formula, space group, case, experimental value, method, volume per atom [Å³/atom]
W4S5Se3, Cm, Cm order with 35% unlike pairs, -, GFN1-xTB (tight binding), 17.7
Pt5Rh2Ru7, P3m1, -, -, DFT-PBEsol, 14.0
zinc-blende SiGe, -, -1% uniaxial strain along [111], -, DFT (LDA), 20.4
Sn2GeSi3N8, Pm, +2.4% uniaxial strain along [001], -, DFT-r2SCAN, 12.5
AuPdLi2, Fm-3m, -, -, PET-OMat-S (machine-learned potential), 14.1
TiO2, P3121, -, TiO2 (P42/mnm): volume 10.41 Å³/atom (diffraction), AM05+U, 20.9
KNaGeAs2, Ima2, -1.5% biaxial strain in the (001) plane, -, DFT-PBE, 28.7
Nb3TaP4, C2, -, -, MACE-MPA-0 (machine-learned potential), 15.5
face-centered cubic Pb, -, -, volume 30.33 Å³/atom (diffraction), DFT-r2SCAN, 30.9
InSc4N5, I4/mmm, +1.5% biaxial strain in the (001) plane, -, SevenNet-l3i5+D3(BJ) (machine-learned potential), 11.8
InCu2ScO4, P-3m1, -, -, MACE-MPA-0+D3(BJ) (machine-learned potential), 13.4
ZnCdSe2, P3m1, -, -, MACE-MPA-0 (machine-learned potential), 26.8